According to SevenNet-0 (machine-learned potential), LaSb2O4I (space group P4/mmm, tetragonal) (remark: without LO-TO splitting) has a highest phonon wavenumber at q = 0 (without LO–TO splitting) of 491 cm^-1. At the DFT-HSE06 level, SbNbO4 (space group I41/a, tetragonal) shows a theoretical energy band gap of 2.85 eV. When SbNbO4 (Pna21) is measured, the band gap is 3.1 eV (powder, diffuse reflectance). According to DFT-PBEsol, zinc-blende InP (space group F-43m, cubic) (strained +2.4% in shear between [110] and [001]) has an elastic strain energy of 1.971 meV/atom and a σ_shear of 1.037 GPa. At the DFT (LDA) level, Zr2Rh2AsP (space group P-4m2) shows a theoretical energy band gap of 1.32 eV. According to DFT-r2SCAN, CaF2 (space group Fm-3m) has a lowest optical phonon frequency at Γ (imaginary shown as negative) of 262.1 cm^-1, a mean phonon thermal conductivity κ_ph at a temperature of 300 K of 11.05 W m⁻¹ K⁻¹ and a mean phonon thermal conductivity κ_ph at 300 K, excluding phonon-isotope scattering of 11.11 W m⁻¹ K⁻¹. As measured, it has a thermal conductivity of 10 W/(m K) (300 K). According to DFT-HSE06, Na2Li2BaP2 (space group R-3m, rhombohedral) has a single-crystal elastic constant C13 of 16.49 GPa, a single-crystal elastic constant C33 of 64.25 GPa, a single-crystal elastic constant C44 of 25.31 GPa, a VRH Poisson's ratio of 0.196, a speed of sound (longitudinal, polycrystalline) of 5.146 km s⁻¹ and a shear sound speed (polycrystalline) of 3.166 km s⁻¹. At the DFT-HSE06 level, Hf8Rh2AgAu (space group I4/mmm, tetragonal) shows an average volume per atom of 19.7 A^3/atom. According to PBEsol0, B3NP2 (space group Imm2, orthorhombic) (-3% [010] uniaxial strain) has a theoretical E_g (direct) of 2.682 eV. At the DFT-HSE06 level, HfAuZn (space group P-6m2) shows a theoretical energy band gap of 0.00 eV. According to PET-OMAD-S+D3(BJ) (machine-learned potential), BiN2F5 (space group Immm, orthorhombic) (strained +1.2% in shear between [010] and [100]) has an elastic strain energy of 0.059 meV/atom and a σ_shear of 0.052 GPa. At the DFT-HSE06 level, Ta2WSiC4 (space group P3m1, trigonal) (+1.6% biaxial strain parallel to (0001)) (remark: without LO-TO splitting) shows a highest phonon wavenumber at q = 0 (without LO–TO splitting) of 730 cm^-1. At the DFT-r2SCAN level, ordered Ti0.5Hf0.5Zn2 (space group F-43m, cubic) (lattice parameters set to TiNbZn4 values) shows a density of states within about 0.2 eV of the Fermi energy of 0.380 states/eV per atom, a spin polarization P close to the Fermi level of 9.73 % and a maximum site-projected spin moment of 1.477 μ_B. At the LAK level, B2 PdLi shows a density of states within about 0.2 eV of the Fermi energy of 0.247 states/eV per atom and an average Fermi velocity of 9.391 10⁵ m/s. According to DFT-HSE06, antifluorite Li2Te has a lowest optical phonon frequency at Γ (imaginary shown as negative) of 252.1 cm^-1. At the GAM level, VPt3 (space group Pm-3m, cubic) (-1.5% [001] uniaxial strain) shows a total magnetic moment per atom of 0.31 μB per atom. Measurements on unstrained VPt3 (Pm-3m) find a saturation moment per atom of 0.025 μB (4.2 K, high-field magnetization to 150 kOe). At the EAM (force field) level, MgNi5 (space group Cmmm, orthorhombic) shows a lowest optical phonon frequency at Γ (imaginary shown as negative) of 58.11 cm^-1. According to DFT-PBEsol, BaCaBiF (space group P4/nmm, tetragonal) has a single-crystal elastic constant C33 of 43.57 GPa, a single-crystal elastic constant C44 of 17.56 GPa, a VRH Poisson's ratio of 0.289, a speed of sound (longitudinal, polycrystalline) of 3.115 km s⁻¹, a shear sound speed (polycrystalline) of 1.698 km s⁻¹ and a Debye temperature from elastic constants of 182.5 K. At the DFT-PBEsol level, NaGaO2 (space group I-42d) (-2% biaxial strain in the (100) plane) shows an average volume per atom of 12.6 A^3/atom. When unstrained NaGaO2 (Pna21) is measured, the volume is 13.12 Å³/atom (diffraction). According to MACE-MPA-0 (machine-learned potential), TiCoRuCu (space group F-43m, cubic) has a bulk modulus of 178 GPa. At the DFT-r2SCAN level, Fr2KBr3 (space group P-3m1, trigonal) shows an average volume per atom of 46.2 A^3/atom. At the DFT-HSE06 level, Sc2TiNbGe2 (space group P-4m2) shows an average volume per atom of 18.7 A^3/atom. At the DFT-r2SCAN level, W2Ta2C3 (space group C2/m, monoclinic) shows an average volume per atom of 11.7 A^3/atom. At the MACE-MPA-0 (machine-learned potential) level, TaRhAuMn (space group I-4m2) shows a bulk modulus of 179 GPa. According to AK13, NaAg3ZrTe4 (space group P-43m, cubic) has an electron effective mass m* of 1.80 m_0.